cubic double perovskite barium zinc tungstate
functional: PBEsol
lattice constant a: 8.089 Å
density: 7.779 g/cm³
mean distance to the nearest neighbour: 2.135 Å
experiment: a = 8.116 Å

ordered Cd0.5Zn0.5S0.5Se0.5 (P3m1, trigonal), -2.4% biaxial strain in the (0001) plane
functional: HSE06
lattice constant a: 3.995 Å
lattice constant c: 20.48 Å
density: 5.085 g/cm³
mean distance to the nearest neighbour: 2.435 Å
shortest distance from Cd to its first shell of neighbours: 2.505 Å
longest distance from Cd to its first shell of neighbours: 2.642 Å

Ru3Rh (P63/mmc)
functional: r2SCAN
lattice constant a: 5.410 Å
lattice constant c: 4.269 Å
density: 12.46 g/cm³
mean distance to the nearest neighbour: 2.644 Å

Mg2Pb2Se3Te (Cm)
functional: r2SCAN
lattice constant a: 13.87 Å
lattice constant b: 4.169 Å
lattice constant c: 7.589 Å
density: 6.355 g/cm³
mean distance to the nearest neighbour: 2.796 Å
β of the conventional cell: 99.80 °

indium mononitride (F-43m, cubic)
functional: r2SCAN
lattice constant a: 4.999 Å
density: 6.848 g/cm³
mean distance to the nearest neighbour: 2.165 Å
mean distance from In to its 4 nearest neighbours: 2.165 Å
experiment: a = 4.98 Å (cubic, 300 K), density 6.97 g/cm³ (cubic, X-ray)

HfCoZn (Cmcm, orthorhombic)
functional: r2SCAN
lattice constant a: 3.984 Å
lattice constant b: 8.872 Å
lattice constant c: 5.027 Å
density: 11.32 g/cm³
mean distance to the nearest neighbour: 2.550 Å
shortest distance from Zn to its first shell of neighbours: 2.506 Å

ZnHfN2 (R-3m, rhombohedral)
functional: r2SCAN
lattice constant a: 3.316 Å
lattice constant c: 17.29 Å
density: 8.227 g/cm³
mean distance to the nearest neighbour: 1.906 Å

Ti2CuAl3 (P2/m)
functional: r2SCAN
lattice constant a: 3.865 Å
lattice constant b: 3.864 Å
lattice constant c: 6.344 Å
density: 4.420 g/cm³
mean distance to the nearest neighbour: 2.733 Å
mean distance from Cu to its 12 nearest neighbours: 2.755 Å